First-principles data

compound	space group	system	method	result	experiment
Hf2ZrNbSe8	P-4m2, tetragonal	-	MACE-MPA-0 (machine-learned potential)	volume 23.5 Å³/atom	-
Ba2ZrTiO6	Fm-3m, cubic	uniaxial strain ∥ [001]: +1%	PBEsol	volume 13.6 Å³/atom	-
AlBSb2	Amm2, orthorhombic	-	r2SCAN+rVV10	volume 22.6 Å³/atom	-
Ti3V2Ge3	P6_3/mcm, hexagonal	uniaxial strain ∥ [0001]: -0.8%	r²SCAN	volume 14.9 Å³/atom	-
Fe	Fm-3m, cubic	-	SevenNet-l3i5 (machine-learned potential)	shear modulus (Hill average) 68.88 GPa; Young's modulus (Hill average) 174.2 GPa; elastic constant C11 139.9 GPa; elastic constant C12 115.0 GPa; elastic constant C44 174.4 GPa; Poisson's ratio (Hill average) 0.264	Fe (Im-3m): Young's modulus 207 GPa (ingot iron), Poisson's ratio 0.289 (averaged from the elastic constants by Kröner's method, at room temperature, by resonant ultrasound spectroscopy, on a single crystal); Fe (bcc, Im-3m): shear modulus 81.6 GPa
w-InN	-	-	PET-OMAD-S (machine-learned potential)	lowest optical phonon at the zone centre (negative if imaginary) 79.89 cm⁻¹	-
In2AsP	P-4m2, tetragonal	-	rSCAN	computed smallest direct gap 0.513 eV	-
RuCo4Si10	C2/m, monoclinic	under 2 GPa	PBE	longest distance from Si to its first shell of neighbours 2.853 Å; change in volume -1.142 %	-